Computed values

| Compound | Symmetry | Case | Method | Mean atomic volume [Å^3/atom] | experiment |
|---|---|---|---|---|---|
| stannite CuZn₂GaS₄ | - | - | r²SCAN | 19.1 | volume 19.03 Å³/atom (299 K, diffraction) |
| BaPtPb | P6̄m2, no. 187 | - | PET-MAD-S 1.6 (machine-learned potential) | 31.0 | - |
| CoNi₃Sn₄ | R3, no. 146 | - | PBEsol | 15.6 | - |
| Cs₂TiBr₃I₃ | R3m, no. 160 | - | SevenNet-l3i5 (machine-learned potential) | 42.0 | - |
| BaNCSCl | P2₁/m, no. 11 | - | PBE | 24.3 | volume 23.32 Å³/atom (diffraction) |
| HfRh₃ | Pm3̄m, no. 221 | under an applied pressure of 8 GPa | SCAN | 14.2 | HfRh3 (Pm-3m) at ambient pressure: volume 14.96 Å³/atom (diffraction) |
| Hf2WN3 | Immm | at 12 GPa | PET-OMat-S (machine-learned potential) | 10.8 | - |
| SbNbSe4 | Cmmm | - | PBE | 27.5 | - |
| CoNiSi4 | P4/mmm | -4.5% biaxial strain in the (001) plane | PBEsol | 12.2 | - |
| YGa₅N₆ | P2/m, no. 10 | - | PET-OMAD-S (machine-learned potential) | 10.3 | - |
| Co₃NiC₂ | Pm, no. 6 | under biaxial strain of -1.2% in the (001) plane | RPBE | 9.4 | - |
| beta-manganese(IV) oxide | P4₂/mnm, no. 136 | under an applied pressure of 5 GPa | PET-OMat-S (machine-learned potential) | 9.5 | MnO2 (P42/mnm) at ambient pressure: volume 9.25 Å³/atom (diffraction) |
| CuPt-ordered InGaP₂ | - | under an applied pressure of 1 GPa | GFN1-xTB (tight binding) | 23.8 | - |
| Nb₆RhPt | P4/mmm, no. 123 | - | PBEsol | 16.7 | - |
| Ge₈S₃Se₂Te₃ | C2/m, no. 12 | under an applied pressure of 4.5 GPa | r²SCAN | 21.3 | - |
| tolbachite (copper dichloride) | - | - | rev-vdW-DF2 | 21.4 | volume 21.92 Å³/atom (diffraction) |
| HfNb₃O₈ | Immm, no. 71 | under an applied pressure of 3 GPa | r²SCAN | 11.8 | - |
| ZrTiSi₂ | P6̄m2, no. 187 | - | PBE | 18.0 | - |
| LiBiV4O12 | P-1 | - | r²SCAN | 11.9 | - |
| BNT | C2/m, no. 12 | - | r²SCAN | 15.3 | - |
| HfZrGe₂O₈ | I4̄, no. 82 | under biaxial strain of -1% in the (001) plane | SevenNet-0 (machine-learned potential) | 10.6 | - |
| Mg3P2 | P-3m1 | -0.5% biaxial strain in the (0001) plane | PBEsol | 19.1 | unstrained Mg3P2 (Pn-3m): volume 20.75 Å³/atom (diffraction) |
| Hf2ZrTiS2Se6 | Cm | - | rev-vdW-DF2 | 23.5 | - |
| GeTiO₃ | R3̄, no. 148 | under biaxial strain of -3% in the (0001) plane | rev-vdW-DF2 | 13.7 | - |